Calculated properties

The (11-20) facet of CaSiGe [R3m] (5.8 Å film) was studied in r2SCAN, where its average distance from each atom to its closest neighbor equals 2.613 angstrom, its extent of the slab's atomic coordinates along the surface normal equals 4.393 angstrom and its minimum distance between any two atoms equals 2.417 angstrom.

A neutral Al-site vacancy (VAl) (site 3 of 7) in Al₇P₆As [Cm] (42-atom cell) was studied in HSE06 (remark: doubtful), where its total magnetic moment per cell equals 3 μ_B.

The (11-20) facet of CaGa₂ [P6₃/mmc] (6.8 Å film) was studied in PET-OMat-S (machine-learned potential), where its E_surf equals 0.76 J/m^2.

Al₂In₂BP₅ [Cm] was studied in r2SCAN (remark: doubtful: the cell and its end members may not have kept one structure), where its mixing energy relative to In₄BP₅ and Al₄BP₅ in the Cm structure equals 7.128 meV per atom.

Within LDA, a Sb substitutional (SbP) in a sheet of P (12.5% Sb) is found to have a calculated largest energy gap near the Fermi level of 1.494 eV and a calculated electronic gap between occupied and empty levels of 1.494 eV.

Within r2SCAN, HfTiO₄ [C2/m] (remark: doubtful: it includes the strain energy of another functional's geometry) is found to have a formation energy per atom of -3.53 eV per atom. As measured, HfTiO4 (orthorhombic alpha-PbO2 type, disordered, Pbcn) has a formation enthalpy of -2034 kJ/mol (powder, 298 K, oxide-melt solution calorimetry with tabulated oxide enthalpies).

Within r2SCAN, a nanosheet of As [Cmce] (2 layers) is found to have an electron affinity (EA) of 4.11 eV.

The (010) surface of In3AlGaN2As3 [Cm] (5.8 Å film) was studied in HSE03, where its ionization energy equals 5.27 eV.

PdNiGe2 [Pmn21] was studied in PET-OMat-S (machine-learned potential), where its G_VRH equals 43.08 GPa, its Young's modulus (Voigt–Reuss–Hill average) equals 115.7 GPa, its ν_H equals 0.342, its polycrystalline P-wave velocity equals 4.606 km s⁻¹, its transverse acoustic velocity v_T in polycrystalline form equals 2.256 km s⁻¹ and its Debye temperature from elastic constants equals 304.4 K.

Within PBE+D3, a nanosheet of CaCdI₄ [P2/m] (1 layer) is found to have an ionization energy of 6.39 eV.

TiCd [P4/nmm] was studied in PBE, where its D(E) averaged from about 0.2 eV below to about 0.2 eV above E_F equals 0.651 states/eV per atom and its average Fermi velocity equals 3.326 10⁵ m/s.

HfZr₂S₆ [P-3m1] was studied in PBEsol, where its cell volume per atom equals 18.4 Å³ per atom.

Within PBE, a neutral C-site vacancy (VC) in Ti₂CN [R-3m] (28-atom cell, from the pure elements) is found to have an E_form of 0.80 eV.

Within PBE, the (100) facet of tetragonal ZrAl₃ (6.0 Å film) is found to have a D(E) averaged from about 0.2 eV below to about 0.2 eV above E_F of 0.687 states/eV per atom.

Within optB88-vdW, the (001) facet of beta-Bi₂O₃ (5.5 Å film) is found to have an electron affinity (EA) of 4.28 eV.

Within MACE-MPA-0 (machine-learned potential), AgSe [F-43m] is found to have a cell volume per atom of 27.7 Å³ per atom.

Within PBE, Zr on the Nb site (ZrNb) in NbNiSi [F-43m] (1 in 8) (remark: doubtful) is found to have a D(E) averaged from about 0.4 eV below to about 0.4 eV above E_F of 0.759 states/eV per atom.

LaAuO₂ [R-3m] was studied in PBE, where its formation energy per atom equals -2.20 eV per atom.

Within PBE+D3(BJ), neutral Ga on the Se site (GaSe) (site 1 of 2) in 3R-GaSe (52-atom cell) is found to have a total magnetic moment per cell of 0.996 μ_B and a largest atomic spin magnetic moment of 0.106 μ_B.

A neutral interstitial C atom (Cᵢ) in ZrCr₂N₃ [Fmmm] (24-atom cell, from the pure elements) was studied in PET-OMat-S (machine-learned potential), where its E_form equals 2.36 eV.

GeSi₃ [P2/m] was studied in optB88-vdW, where its cell volume per atom equals 21.2 Å³ per atom.

Within rev-vdW-DF2, a nanosheet of SnBi₂Se₂Te₂ [R3m] (1 layer) (remark: doubtful) is found to have an ionization energy of 4.67 eV.

Within r²SCAN+rVV10, Y₃SbP₂ [Immm] is found to have a D(E) averaged from about 0.4 eV below to about 0.4 eV above E_F of 0.127 states/eV per atom.

Hf on the Nb site (HfNb) in TaNb₃N₄ [P-6m2] (1 in 9) was studied in r²SCAN+rVV10 (remark: doubtful), where its D(E) averaged from about 0.4 eV below to about 0.4 eV above E_F equals 0.188 states/eV per atom.